Compound  Space group  Case  Method  Remark  Average volume per atom [Å3/atom]  measured
NiAs-type CrTe  -  uniaxial [11-20] strain of +1%  MACE-MPA-0 (machine-learned potential)  -  23  unstrained CrTe (P63/mmc): volume = 21.31 Å³/atom (diffraction)
CsKBr2  R-3m  at 2 GPa  GGA-PBE  -  39  -
TiPdGe  P-62m  -3% uniaxial strain along [11-20]  CHGNet 0.3.0 (machine-learned potential)  -  16  unstrained TiPdGe (P-62m): volume = 15.52 Å³/atom (293 K, diffraction)
rutile CoF2  -  -  CHGNet 0.3.0 (machine-learned potential)  -  12  volume = 11.69 Å³/atom (diffraction)
Sr2WCrO6  Fmmm  -  PBE+U  -  13  -
MoReC2Te2  P2/m  -  SevenNet-l3i5 (machine-learned potential)  doubtful: it relaxed to a cell whose proportions differ from the given one's by over 8%  18  -
ordered GeS0.5Se0.5  R-3m  at a pressure of 2 GPa  GGA-PBE  -  21  -
TiMg  P4/mmm  -  EAM (force field)  -  20  -
CaYAl8  Cmmm  +2.4% uniaxial strain along [010]  GGA-PBE  -  21  -
Al2ZnSnO6  P-6m2  -  MACE-MPA-0 (machine-learned potential)  -  12  -
NbCrCSi  P4/mmm  -  MACE-MPA-0 (machine-learned potential)  -  12  -
rock-salt YSe  Fm-3m  -2% biaxial strain in the (001) plane  MACE-MPA-0 (machine-learned potential)  -  23  unstrained YSe (Fm-3m): volume = 23.76 Å³/atom (diffraction)
ordered GaTe0.5Se0.5  Fmmm  (001) plane strained biaxially by -1%  GGA-PBE  -  26  -
Ga5PAs4  I-4  -  GFN1-xTB (tight binding)  -  24  -
NbZr2Al3N6  P3m1  -  MACE-MPA-0 (machine-learned potential)  -  10  -
TiAl  P4/nmm  uniaxial [100] strain of -1.5%  MEAM (force field)  -  17  -